First-principles data

r2SCAN+rVV10 run on Tl2PbTe2 (space group R-3m) finished: formation energy = -0.38 eV atom⁻¹
HSE06+D3 run on TlLuO₂ (space group #166) finished: calculated band-gap energy = 2.41 eV
PBE linear response run on LuHfFe₄ (space group #216), transition: Curie finished: linear-response Curie–Weiss temperature ΘCW = 1156 K, spin-wave bandwidth (linear response) = 541 meV, Dsw (linear response) = 550 meV Å²
DFT-r2SCAN run on NaRaSF (space group #166) finished: formation energy = -2.56 eV atom⁻¹
DFT-r2SCAN run on Mn₆NiZnC₂ (space group #225) finished: average volume per atom = 12.1 Å³/atom
DFT-PBE run on Y₂CrTe₄ (space group #10) finished: formation energy = -0.94 eV atom⁻¹
DFT-r2SCAN run on Sc₅Ni₄Cd (space group #123) finished: bulk modulus K = 101 GPa
DFT-PBE run on VO2 (space group P21/c) finished: average volume per atom = 9.3 Å³/atom [experiment: volume = 9.84 Å³/atom (diffraction)]